1. Ti6AlSiC4 (P-6m2), +2% biaxial strain in the (0001) plane: DFT (PBE) (remark: doubtful: the average over energy may be far from the value at the Fermi level itself, and can even change the other way) density of states within about 0.4 eV of the Fermi level 0.318 states/eV per atom
2. berlinite (AlPO4) (P3221), -4.5% uniaxial strain along [11-20]: PET-OMat-S (machine-learned potential) volume 13.2 Å³/atom [observed: unstrained AlPO4 (P3121): volume = 12.86 Å³/atom (diffraction)]
3. AlB3As4 (Imm2): PBE+D3(BJ) density 3.866 g/cm³, mean distance to the nearest neighbour 2.012 Å, lattice constant a 3.514 Å, lattice constant b 13.98 Å, lattice constant c 6.278 Å, mean distance from the As site to its first shell of neighbours 2.015 Å
4. GeSi$_{7}$ (P$\bar{4}$3m, No. 215): optB88-vdW formation energy 0.01 eV/atom
5. LaYAl$_{2}$O$_{6}$ (lanthanum yttrium aluminum oxide) (P$\bar{3}$m1, No. 164): DFT (PBE) volume 12.9 Å³/atom
6. WMo$_{3}$S$_{4}$Se$_{4}$ (P3m1, No. 156), (0001) in-plane biaxial strain of -2%: r²SCAN+rVV10 electron effective mass 0.57 m_e
7. KYCo2O6 (P4/mmm): DFT (PBEsol) volume 10.4 Å³/atom
8. C3Si (P3m1): rVV10 volume 8.3 Å³/atom